Calculated properties

* GaAl5As6 (No. 156): DFT-r2SCAN (remark: without LO-TO splitting) top zone-centre optical mode 392 cm⁻¹
* SrHfF6 (No. 225), starting from the Fm-3m structure: RPA@r2SCAN E_form -4.0 eV atom⁻¹
* RbMgBi (No. 129), (110) in-plane biaxial strain of -1.5%: DFT-r2SCAN theoretical E_g 0.9 eV
* SrMgIn2 (No. 225): DFT-PBEsol E_form -0.3 eV atom⁻¹
* strontium orthosilicate (Sr2SiO4) (No. 139), with the lattice vectors of Ca2SiO4: rMS-RPBEl theoretical E_g 4.6 eV
* Mg5ZnO6 (No. 164), at a pressure of 20 GPa: DSH theoretical E_g 8.0 eV
* RbZnAs (No. 194): GAM elastic stiffness c44 11.27 GPa, isotropic Poisson ratio (VRH) 0.207, longitudinal wave speed c_L in a polycrystal 3.507 km/s, shear sound speed (polycrystalline) 2.131 km/s, Debye temperature Θ_D from the average sound velocity 223.3 K
* In5B2Sb7 (No. 119): PET-OMat-S (machine-learned potential) E_form 0.2 eV atom⁻¹
* BaV2As2O11 (No. 166): DFT-PBEsol elastic stiffness c33 93.58 GPa, elastic stiffness c44 43.78 GPa, isotropic Poisson ratio (VRH) 0.258, longitudinal wave speed c_L in a polycrystal 5.962 km/s, shear sound speed (polycrystalline) 3.405 km/s, Debye temperature Θ_D from the average sound velocity 466.8 K
* Cs2GeP2 (Ibam), -2.4% biaxial strain in the (100) plane: DFT (LDA) energy relative to the unstrained structure 7.343 meV/atom, average in-plane stress (σ_xx + σ_yy)/2 (tensile > 0) -1.544 GPa
* MgHg2Zn2S5 (No. 44): GW (G₀W₀@PBEsol) theoretical minimum direct energy gap 1.416 eV
* Co2HfSi2 (No. 139), +1.2% shear, axes [100] and [001]: DFT-HSE06 (remark: without LO-TO splitting) top zone-centre optical mode 534 cm⁻¹
* L12 TaCo3: SevenNet-0 (machine-learned potential) volume per atom 12 Å3/atom [expt.: volume = 12.36 Å³/atom (diffraction)]
* L12 CrPt3 (Pm-3m), +2.25% biaxial strain in the (110) plane, other dimensions held: DFT-PBEsol near-Fermi-level density of states (DOS, window half-width ≈ 0.2 eV) 1.278 states/eV per atom, mean Fermi speed 2.822 10⁵ m/s, spin polarization ratio near the Fermi energy 57.74 %, largest atomic spin magnetic moment 2.768 μB, energy relative to the unstrained structure 26.25 meV/atom, average in-plane stress (σ_xx + σ_yy)/2 (tensile > 0) 12.09 GPa [expt.: unstrained CrPt3 (Pm-3m): ordered moment = 2.22 μB (for Cr, 300 K, ordered alloy)]
* AgCuZnSiTe3Se (P1): r2SCAN+D4 volume per atom 26 Å3/atom
* Hf3NbGa2N2 (No. 156): DFT-PBEsol elastic stiffness c33 270.4 GPa, elastic stiffness c44 125.6 GPa, isotropic Poisson ratio (VRH) 0.257, longitudinal wave speed c_L in a polycrystal 5.273 km/s, shear sound speed (polycrystalline) 3.017 km/s, Debye temperature Θ_D from the average sound velocity 406.4 K
* HfSn4S10 (No. 12): rVV10 hole effective mass (harmonic mean over directions) 0.412 mₑ, VRH shear modulus G 20.52 GPa, Young's modulus E in the Hill approximation 51.83 GPa, isotropic Poisson ratio (VRH) 0.263
* Ca4YScS6 (C2/m): MACE-MPA-0 (machine-learned potential) volume per atom 22 Å3/atom
* hexagonal zirconium monoxide (No. 189), ε_[1-100] = -0.8%, uniaxial: DFT-r2SCAN strain averaged over the two transverse directions 0.195 %
* Ta2AgPdAl2 (C2/m): SevenNet-l3i5 (machine-learned potential) bulk modulus B_0 164 GPa
* BaTaP2 (R-3m): DFT-r2SCAN calculated density 7.045 g/cc, average nearest-neighbor distance 2.718 angstrom, a 3.790 angstrom, c-axis length 21.61 angstrom, average nearest-neighbor distance at the 6-coordinate Ta site 2.583 angstrom
* Ga5P3Se3 (Pmm2): PET-OMAD-S (machine-learned potential) softest optical mode frequency at q = 0 (negative if unstable) 44.94 cm⁻¹, orientation-averaged phonon thermal conductivity at room temperature 8.022 W m⁻¹ K⁻¹, directionally averaged lattice thermal conductivity at room temperature without isotope scattering 8.391 W m⁻¹ K⁻¹
* YNb2Ge2 (No. 139), with the lattice vectors of YV2Ge2: DFT-HSE06 near-Fermi-level density of states (DOS, window half-width ≈ 0.2 eV) 0.237 states/eV per atom
* BaZnSbH (No. 156): DFT-PBEsol (remark: without LO-TO splitting) top zone-centre optical mode 1196 cm⁻¹